Simulation summary

Experimentally, unstrained RuO2 (P42/mnm) has a volume of 10.45 Å³/atom (diffraction). According to GFN1-xTB (tight binding), rutile ruthenium(IV) oxide (biaxially strained by -1.5% in the (110) plane) has a cell volume per atom of 10.4 Å3/atom.

According to DFT (PBEsol), Cs3LaSc2S6 (Cm) has a cell volume per atom of 27.1 Å3/atom.

According to HSE06 hybrid DFT, CdHg2In3Sb3O3 (Cm, no. 8) has a cell volume per atom of 30.7 Å3/atom.

At the r²SCAN+D3(BJ) level, AgCuGa2O4 (P-6m2, no. 187) (at 4.5 gigapascals) shows a cell volume per atom of 11.2 Å3/atom.

According to r²SCAN-L, IrAg3 (Pm-3m, no. 221) has a cell volume per atom of 16.7 Å3/atom.

According to MACE-MPA-0 (machine-learned potential), TaIrTiAl (F-43m, no. 216) (remark: not the ground state) has a cell volume per atom of 15.5 Å3/atom.

According to DFT (PBEsol), Ti6Mo2CuNi3 (I4mm) has a cell volume per atom of 14.0 Å3/atom.

At the optPBE-vdW level, CaSiTeO6 (P312, no. 149) shows a cell volume per atom of 12.2 Å3/atom.